compound; space group; system; functional; remark; V/N [Å³/atom]; observed
CoRhNi2Cu2; Pmm2; 1 + 1 superlattice; GGA-PBEsol; -; 11.3; -
PdPtGeSi; Pm; 1 + 1 superlattice; PET-OMAD-S (machine-learned potential); -; 15.4; -
NbMoN2; P-3m1; -; MACE-MPA-0 (machine-learned potential); -; 10.5; -
Ti2AlSb; Pmmm; -; PET-OMat-S (machine-learned potential); -; 17.8; -
WMoCSi; P3m1; -; r²SCAN; -; 12.6; -
Ti4Al2CN; P-3m1; 1 + 1 superlattice; LDA; -; 12.9; -
CoPdNi2Ge2Si2; Pmm2; 2 + 2 superlattice; r²SCAN; -; 12.8; -
Zr2CN; P4/nmm; -; GGA-PBEsol; -; 12.3; -
Ag2InGaSe4; P222_1; 2 + 2 superlattice; GGA-PBEsol; -; 25.8; -
Ni4GaGeAl2; P4/mmm; 2 + 2 superlattice; GGA-PBE; -; 12.3; -
Zn2GeSe4; I-42m; -; LDA; -; 22.8; -
K2Cu2MnCdS4; P-4m2; 1 + 1 superlattice; GGA-PBEsol; -; 20.6; -
CoPdBiAs; Pmm2; -; r²SCAN; -; 18.1; -
Ag2Cu4SnAu; P3m1; 2 + 2 superlattice; GGA-PBEsol; -; 15.4; -
Ti2W2CN; Imm2; -; GGA-PBE; -; 12.6; -
SiGe; Pmma; 2 + 2 superlattice; PET-OMat-S (machine-learned potential); -; 21.9; -
Sr2TiSnO6; R-3m; 2 + 2 superlattice; rigid-ion Morse (force field); -; 12.7; -
Cd3ZnTeSSe2; Pm; 2 + 2 superlattice; Stillinger-Weber (force field); -; 27.0; -
InAlSbAs; Pm; 2 + 2 superlattice; PET-OMAD-S+D3(BJ) (machine-learned potential); -; 27.5; -
molybdenum sulfide selenide; Pm; 1 + 1 superlattice; GFN1-xTB (tight binding); doubtful: it relaxed to a cell whose proportions differ from the given one's by over 8%; 18.8; -
AgCuIn2Se2S2; P-4; 2 + 2 superlattice; AM05; -; 24.6; -
Ca2SrMgSi2; Pmc2_1; 1 + 1 superlattice; PET-OMat-S+D3(BJ) (machine-learned potential); -; 25.5; -
CdHgS2; P3m1; -; PET-OMat-S (machine-learned potential); -; 26.6; -
ScInN2; R-3m; -; PET-OMat-S (machine-learned potential); -; 12.3; -
Co2PdPtNi4; P2/m; 1 + 1 superlattice; PET-OMat-S (machine-learned potential); -; 12.1; -
A15 niobium-germanium; -; -; LAK; -; 18.1; volume = 17.25 Å³/atom (diffraction)
Th2Sn3Bi3; R-3m; 1 + 1 superlattice; r²SCAN; -; 28.6; -
Mo2S2TeSe; R3m; 2 + 2 superlattice; PET-OMat-S+D3(BJ) (machine-learned potential); -; 19.4; -
rutile stannic oxide; -; -; GGA-PBEsol; -; 12.2; volume = 11.92 Å³/atom (diffraction)
LaCoNiGe2; P4/mmm; 2 + 2 superlattice; vdW-DF-C09; -; 16.9; -
KLaTi2O6; Pmm2; -; SevenNet-0+D3(BJ) (machine-learned potential); -; 12.0; -
TiSnSi2Ge4; P2221; 2 + 2 superlattice; GGA-PBE; -; 24.5; -